Calculated properties

Zr<sub>2</sub>Pt<sub>2</sub>Se<sub>5</sub>Te<sub>3</sub> (P3m1), ε<sub>biax</sub> = +2.4% in the (0001) plane; r2SCAN+D3(BJ); volume: 25.6 Å³ per atom
Y<sub>2</sub>SnC (yttrium tin carbide) (P6<sub>3</sub>/mmc); PET-OMat-S (machine-learned potential); volume: 22.6 Å³ per atom
Pt<sub>3</sub>Se<sub>2</sub> (platinum selenide) (R32); SCAN+rVV10; volume: 18.0 Å³ per atom
carbon dioxide (P4<sub>2</sub>/mnm), P = 2 GPa; PET-MAD-S 1.6+D3(BJ) (machine-learned potential); volume: 12.3 Å³ per atom [measured: CO2 (Pa-3) at ambient pressure: volume = 14.82 Å³/atom (150 K, diffraction)]
TiCoGe (titanium cobalt germanide) (P6<sub>3</sub>mc); MACE-MPA-0 (machine-learned potential); volume: 14.1 Å³ per atom
PtSSe (P6<sub>3</sub>mc); SCAN+rVV10; volume: 20.4 Å³ per atom
Ba2AuN (Cmcm); PBEsol; volume: 26.0 Å³ per atom
Nb<sub>3</sub>Mo<sub>3</sub>SnGe (niobium molybdenum tin germanide) (R3); PET-OMAD-S (machine-learned potential); volume: 16.4 Å³ per atom
Pd8TeS (P-4); PBEsol; volume: 15.5 Å³ per atom
TiNi5 (F-43m); HSE06; volume: 11.4 Å³ per atom
Hf<sub>3</sub>Cu<sub>2</sub>AgS<sub>8</sub> (hafnium copper silver sulfide) (R-3m); PBEsol; volume: 19.4 Å³ per atom
Pd-Cd-Al compound Pd<sub>4</sub>Cd<sub>3</sub>Al (I4/mmm); MACE-MPA-0 (machine-learned potential); volume: 16.8 Å³ per atom
Ga<sub>2</sub>Si<sub>2</sub>Se<sub>7</sub> (C2/m); SevenNet-0 (machine-learned potential); volume: 27.1 Å³ per atom
DySnO (dysprosium tin oxide) (P4/nmm); PBEsol (remark: not the ground state); volume: 19.8 Å³ per atom
La-Co-Mn compound La<sub>6</sub>Co<sub>2</sub>Mn (P-31m); PBEsol; volume: 28.4 Å³ per atom
LiHgSeH (R-3m); PET-OMat-S (machine-learned potential); volume: 18.9 Å³ per atom
Nb-Ga compound Nb<sub>4</sub>Ga<sub>3</sub> (I4/mmm); PET-OMat-S (machine-learned potential); volume: 17.5 Å³ per atom
RuCo3NiAg3 (P1), P1 order with 40% unlike pairs; PBEsol; volume: 13.2 Å³ per atom
Cs<sub>2</sub>FeBrF<sub>6</sub> (I4/mmm), FM ordering; PBEsol (remark: doubtful: the cells may differ in a second way, such as a distortion that only some of them made, so their differences needn't come from the stated change); volume: 19.8 Å³ per atom
BaCuAs (barium copper arsenide) (I4<sub>1</sub>md); PBEsol; volume: 23.9 Å³ per atom
In<sub>3</sub>Al<sub>2</sub>BP<sub>6</sub> (P3m1); GFN1-xTB (tight binding); volume: 22.5 Å³ per atom
Zr<sub>4</sub>SiN<sub>5</sub> (R-3m); r2SCAN; volume: 11.3 Å³ per atom
Al<sub>7</sub>P<sub>6</sub>Sb (Cm); MACE-MPA-0 (machine-learned potential); volume: 21.7 Å³ per atom
Al2GaInP4 (R3m); PBEsol; volume: 21.5 Å³ per atom
Sr5LaN4 (C2/m), -0.5% biaxial strain in the (100) plane; PET-MAD-S 1.6 (machine-learned potential); volume: 23.6 Å³ per atom
HfSnS2Te2 (Imma), -1.2% biaxial strain in the (001) plane; PBEsol; volume: 26.3 Å³ per atom
Ir-Al compound Ir<sub>4</sub>Al<sub>5</sub> (P-1); r2SCAN; volume: 14.4 Å³ per atom
Co-Au-Cu-In compound CoAuCu<sub>3</sub>In (P3m1); HSEsol; volume: 14.0 Å³ per atom
beta-manganese dioxide (P4<sub>2</sub>/mnm), ε<sub>biax</sub> = -0.75% in the (001) plane; r2SCAN; volume: 9.1 Å³ per atom [measured: unstrained MnO2 (P42/mnm): volume = 9.21 Å³/atom (diffraction)]
Mg-Pt-In compound Mg<sub>3</sub>Pt<sub>2</sub>In<sub>2</sub> (R-3m); MACE-MPA-0 (machine-learned potential); volume: 19.6 Å³ per atom
Mn<sub>3</sub>B<sub>4</sub> (manganese boride) (Immm), ε<sub>biax</sub> = -2.4% in the (100) plane; MACE-MPA-0 (machine-learned potential); volume: 7.3 Å³ per atom [measured: unstrained Mn3B4 (Immm): volume = 8.24 Å³/atom (diffraction)]
InGeTe<sub>2</sub> (P4/mmm); PBEsol; volume: 27.4 Å³ per atom